Simulation summary

cubic Laves phase YAl2 (+0.5% biaxial strain in the (001) plane) was studied in PBE, where its volume per atom equals 21 Å³/atom.
Within MACE-MPA-0 (machine-learned potential), Y2RhZn (space group P4/mmm) (-1.5% biaxial strain in the (001) plane) is found to have a volume per atom of 21 Å³/atom.
YInGa2N4 (space group Pmmm) (at 5 GPa) was studied in vdW-DF, where its volume per atom equals 12 Å³/atom.
anatase-type SnO2 was studied in SevenNet-0+D3(BJ) (machine-learned potential), where its volume per atom equals 14 Å³/atom. Experiment gives SnO2 (P42/mnm) a volume of 11.91 Å³/atom (diffraction).
Within revPBE, BaHgTe2 (space group #166) is found to have a volume per atom of 37 Å³/atom.
Ti3MoSi4 (space group #47) was studied in PBEsol, where its volume per atom equals 14 Å³/atom.
Within LAK, HgTe (space group F-43m) is found to have a volume per atom of 38 Å³/atom. Experiment gives it a volume of 34.01 Å³/atom (diffraction).
ordered CdS0.8Se0.2 (space group #8) (+2% biaxial strain in the (010) plane) was studied in PBEsol, where its volume per atom equals 26 Å³/atom.